- KAgSbCl6 (space group C2), constrained to the KAgBiCl6 lattice: DFT (LDA) calculated VBM–CBM gap 0.0 eV
- Mg2GeSe4 (space group Fd-3m), at 1.5 GPa: PBEsol+U calculated VBM–CBM gap 0.0 eV [measured: Mg2GeSe4 (orthorhombic, Pnma) at ambient pressure: band gap 2.02 eV (single crystal)]
- ordered In0.5Ga0.5P0.75As0.25 (space group Cmm2): MN12-SX calculated VBM–CBM gap 1.1 eV
- Sn2Se3Te (space group P3m1): vdW-DF-cx calculated VBM–CBM gap 0.0 eV
- monoclinic Ba2BiSbO6: HLE17 calculated VBM–CBM gap 2.3 eV
- CsInCl3 (space group R-3): DD-r²SCANH calculated VBM–CBM gap 3.5 eV [measured: CsInCl3 (charge-ordered distorted double perovskite, I4/m): optical gap 2.9 eV (300 K, optical absorbance in diamond anvil cell)]
- Y-Ag-Sn compound Y2AgSn (space group Fm-3m): hybrid DFT (HSE06) calculated VBM–CBM gap 0.0 eV
- Ca2ThTe2S2 (space group Cmmm): hybrid DFT (HSE06) calculated VBM–CBM gap 1.4 eV
- yttrium vanadium oxide (YVO4) (space group P2/c): DFT (r2SCAN) calculated VBM–CBM gap 2.6 eV [measured: YVO4 (I41/amd): band gap 3.8 eV]
- cesium lead bromide (CsPbBr3) (space group R-3c), -1.5% isotropic strain within the (0001) plane: TASK calculated VBM–CBM gap 3.3 eV
- rocksalt PbSe, [111] axis strained uniaxially by -1.2%: B3LYP calculated VBM–CBM gap 1.3 eV [measured: unstrained PbSe (NaCl type, Fm-3m): band gap 0.26 eV (at L)]
- TiVMoCo (space group F-43m): SCAN calculated VBM–CBM gap 0.0 eV